Calculated properties

According to r²SCAN+rVV10, Na4 Se4 Zr1 (P42/nmc) has an energy of formation of -1.36 eV per atom.

According to DFT-r2SCAN, La1 Ni5 P3 (Cmcm) has an energy of formation of -0.86 eV per atom.

At the r²SCAN+rVV10 level, 1T-SnSe2 (P-3m1) shows an energy of formation of -0.44 eV per atom. Experiment gives it a formation enthalpy of -120 kJ/mol (298 K, thermochemical tables).

At the r²SCAN+U level, CuNi7Ta16O48 (P-1) shows an energy of formation of -2.77 eV per atom.